DFT results

AuNi2Y3 (space group #123) | GGA-PBEsol | mean atomic volume: 19.8 Å^3/atom
InAlPSb (space group Pmm2) | GGA-PBEsol | mean atomic volume: 27.0 Å^3/atom
TiTaNb6 (space group Amm2) | SevenNet-0 (machine-learned potential) | mean atomic volume: 18.1 Å^3/atom
ordered Mg0.5Hg0.5GeAs1.5P0.5 (space group #1) | GGA-PBEsol | mean atomic volume: 24.0 Å^3/atom
ZnBa2F6 (space group #164) | PET-MAD-S 1.6 (machine-learned potential) | mean atomic volume: 14.5 Å^3/atom
Ti4GeC2P (space group #187) | GGA-PBEsol | mean atomic volume: 12.6 Å^3/atom
VS2 (space group #205) | GGA-PBEsol | mean atomic volume: 15.8 Å^3/atom
TiAs (space group #194) | LAK | mean atomic volume: 17.7 Å^3/atom
AgPtY2 (space group #38) | BEEF-vdW | mean atomic volume: 23.8 Å^3/atom
Sn2FeMn (space group #225) | GGA-PBEsol | mean atomic volume: 16.0 Å^3/atom
Sn3Ca2O8 (space group #12), uniaxially strained by -1% along [010] | r²SCAN | mean atomic volume: 13.8 Å^3/atom
In6Te3Se2S (space group #1) | SevenNet-l3i5+D3(BJ) (machine-learned potential) | mean atomic volume: 29.4 Å^3/atom
CsAg2RhF6 (space group R-3), +0.8% uniaxial strain along [11-20] | r²SCAN | mean atomic volume: 17.7 Å^3/atom
Zn2AgLi (space group #225) | AM05 | mean atomic volume: 14.2 Å^3/atom
Al2GaP3 (space group #156) | LDA | mean atomic volume: 20.1 Å^3/atom
SbVO4 (space group I41/amd) | SevenNet-l3i5 (machine-learned potential) | mean atomic volume: 14.1 Å^3/atom
SnCsTeS2 (space group #1) | GGA-PBEsol | mean atomic volume: 35.4 Å^3/atom
TiHf2N (space group #194) | LDA | mean atomic volume: 15.4 Å^3/atom
RuCuBi2O6 (space group R3) | HISS (remark: not the ground state; doubtful) | mean atomic volume: 13.4 Å^3/atom
Ga (space group #166) | MS-PBEl | mean atomic volume: 22.1 Å^3/atom [measured: Ga (Cmcm): volume = 18.68 Å³/atom (257 K, diffraction)]
ordered Mg0.5Zn0.5S0.25Se0.75 (space group #156) | GGA-PBEsol | mean atomic volume: 23.3 Å^3/atom
ordered TiPtNiIn0.5Al0.5 (space group #115), uniaxially strained by +0.5% along [001] | r²SCAN | mean atomic volume: 14.7 Å^3/atom
ScAgMgTe3 (space group #8) | GGA-PBEsol | mean atomic volume: 33.0 Å^3/atom
wurtzite BeSe, (11-20)-plane biaxial strain: +1.5% | GFN1-xTB (tight binding) | mean atomic volume: 17.5 Å^3/atom
HfZrAl4 (space group F-43m) | SCAN | mean atomic volume: 17.2 Å^3/atom
PbSi5C4Ge2 (space group #156) | HSE12s | mean atomic volume: 14.5 Å^3/atom
InTi2HfC (space group #123) | vdW-DF2 | mean atomic volume: 17.2 Å^3/atom
CaCsP (space group #129) | r2SCAN+D3(BJ)-ATM+SOC | mean atomic volume: 34.2 Å^3/atom
LaSc (space group #164) | GGA-PBEsol | mean atomic volume: 28.7 Å^3/atom
ordered NaCaAs0.5P0.5 (space group #115) | r2SCAN+D3(BJ) | mean atomic volume: 26.1 Å^3/atom
PbRhZrLi (space group #216) | BEEF-vdW | mean atomic volume: 17.9 Å^3/atom
ordered In0.25Al0.75N (space group #156), uniaxially strained by +2% along [0001] | GGA-PBEsol | mean atomic volume: 11.8 Å^3/atom